Simulation summary

Calculations on monoclinic Y2GeSiO7 in #8 with PBE yield a mean atomic volume of 13.9 A^3/atom.
Calculations on paraelectric LN in #167 with MACE-MPA-0 (machine-learned potential) yield a mean atomic volume of 11.2 A^3/atom. Experimentally, it has a volume of 10.29 Å³/atom (diffraction).
Calculations on ZrTi3Ge4Si4 in C2 (+1% uniaxial strain along [001]) with PET-MAD-S 1.6 (machine-learned potential) yield a mean atomic volume of 15.6 A^3/atom.
Calculations on layered perovskite distrontium ruthenate (+1% biaxial strain in the (100) plane) with PET-OMat-S (machine-learned potential) yield a mean atomic volume of 14.2 A^3/atom. As measured, unstrained Sr2RuO4 (I4/mmm) has a volume of 13.63 Å³/atom (295 K, diffraction).